Calculated properties

EAM (force field) run on (010)-oriented Ag2CuAl4 surface [No. 44], 9.6 Å thick (remark: doubtful: the cell's symmetry or starting geometry may have kept it from a lower structure) finished: E_surf = 1.1 J/m2
r²SCAN run on (110)-oriented wolframite-type ScTaO4 surface [No. 13], 7.3 Å thick finished: E_surf = 1.5 J/m2
PET-OMat-S (machine-learned potential) run on LaCoO3 [Pnma] finished: atomic volume = 12 Å3/atom; vs lab value: LaCoO3 (Pm-3m): volume 11.15 Å³/atom (diffraction)
PET-OMat-S (machine-learned potential) run on Sr2Zn2In3Ga3 [No. 5] finished: isotropic aggregate V_S = 1.486 km s⁻¹, Debye characteristic temperature from elastic data = 171.2 K